First-principles data

HSE06@PBE gives a 2D sheet of SnGeSe2 (Pmc21) (2-layer stack) (remark: doubtful) a valence band maximum below the vacuum level of 4.41 eV.

HSE06 gives a 2D sheet of MgCl2 (Pmma) (3-layer stack) a conduction band minimum below the vacuum level of 2.67 eV.

r2SCAN+D3(BJ) gives a 2D sheet of YCl3 (C2/m) (1 ML) an electron band mass of 1.69 m0.

LDA gives a 2D sheet of BN (P-6m2) (1 ML) a conduction band minimum below the vacuum level of 1.53 eV. Experiment gives BN (cubic, F-43m) an electron affinity of -0.3 eV.

PBEsol gives neutral Sb on the Al site in In2AlGaAs3Sb (Pm) (supercell size: 32 atoms) an average nearest-neighbor outward relaxation at the defect site of 0.269 angstrom and a displacement d_max of the most displaced host atom of 0.345 angstrom.

r2SCAN+D4 gives the (10-11) surface of SrZn2Sb2 (P-3m1) (13.8 Å film) a calculated smallest valence-to-conduction band gap at the same k-point of 0.681 eV. Experiment gives bulk SrZn2Sb2 (P-3m1) a band gap of 0.27 eV (polycrystal, thermal gap from the Seebeck maximum).

PBEsol gives Ag incorporated on the Mn sublattice in MnAl2Te4 (Fmm2) (on 1 of 4 sublattice sites) (remark: doubtful: the moment doesn't fit the electron count, so bands are partly filled on this k-mesh) a cell spin magnetic moment of 4.916 Bohr magnetons and a maximum site-projected spin moment of 4.068 Bohr magnetons.

rev-vdW-DF2 gives ZrMoS4 (P-6m2) an a-axis lattice constant of 3.356 angstrom and a length of lattice vector c of 12.24 angstrom.

PBE+D3(BJ) predicts that LaB4C2 (Amm2) has a density of states within about 0.4 eV of the Fermi energy of 0.198 states/eV per atom.

LDA gives Y4InCu3 (Im-3m) an average volume per atom of 21.0 Å³/atom.

PBEsol gives neutral Lu on the Pd site in AuCu3-type LuPd3 (32-atom supercell, Lu-rich conditions) (remark: doubtful) an energy of formation of -1.50 eV.

LDA predicts that CdNiS2 (P3m1) (remark: doubtful: the average over energy may be far from the value at the Fermi level itself, and can even change the other way) has a density of states within about 0.4 eV of the Fermi energy of 0.812 states/eV per atom and a DOS spin polarization near E_F of -25.28 %.